First-principles data

DFT (PBEsol) run on CuSrSb [P-6m2, no. 187] finished: Debye characteristic temperature from elastic data = 267.3 K; vs measured: CuSrSb (P63/mmc): Debye temperature 279 K (polycrystal, from elastic constants, from room-temperature ultrasonic sound velocities)
r2SCAN meta-GGA run on ZnAuHf4 [Cmmm, no. 65] finished: volumetric mass density = 13.54 g/cm³, average nearest-neighbor distance = 2.937 Å, a-axis lattice constant = 4.547 Å, length of lattice vector b = 11.57 Å, c-axis length = 4.551 Å, average distance from the Au site to its 12 nearest neighbors = 3.031 Å
DFT (PBEsol) run on GdTaO4 [P2/c] finished: computed bandgap = 3.46 eV
DFT-LDA run on ZnHgMgSe3 [P3m1, no. 156], under biaxial strain of -3% in the (11-20) plane, other dimensions fixed finished: computed bandgap = 0.24 eV